Simulation summary

Within r2SCAN meta-GGA, YBaCuFeO₅ (P4mm) (-1% uniaxial deformation along [001]) (remark: not the ground state) is found to have a computed energy gap of 0.00 eV.

CsRbNa₂S₂ (P4mm) was studied in M06-SX, where its computed energy gap equals 3.26 eV.

As measured, unstrained SnS (alpha-SnS, orthorhombic Pnma) has a smallest direct gap of 1.3 eV (single crystal, 300 K, spectroscopic ellipsometry). SnS (Pnma) (-1.2% uniaxial strain along [001]) was studied in optB86b-vdW, where its computed direct gap Eg,dir equals 0.834 eV.

Within MACE-MPA-0 (machine-learned potential), MgZrIrCo (F4̄3m) (-1.5% biaxial strain parallel to (110)) is found to have an energy relative to the unstrained structure of 5.881 meV atom⁻¹ and a ⟨σ∥⟩ (tension positive) of -4.069 GPa.

HfRuBr₆ (P3̄1m) was studied in PET-MAD-S 1.6+D3(BJ) (machine-learned potential), where its enthalpy of formation equals -1.34 eV atom⁻¹.

Within HSE03, CaPd2Ga3 (P6/mmm) is found to have a computed energy gap of 0.00 eV.

Within HSE06 hybrid DFT, BaCa2PAs (P4mm) is found to have an enthalpy of formation of -1.15 eV atom⁻¹.

Within r2SCAN meta-GGA, SrClBr (R3̄m) (-1% biaxial strain parallel to (112̄0)) is found to have a unit-cell parameter c of 25.05 Å, a density of 3.630 g/cc, a ⟨dNN⟩ of 3.012 Å, a minimum first-shell coordination distance d_min of Cl of 2.957 Å, a maximum distance from Cl to its first-shell neighbors of 3.096 Å and an εzz (z normal to the (112̄0) plane) of 1.047 %.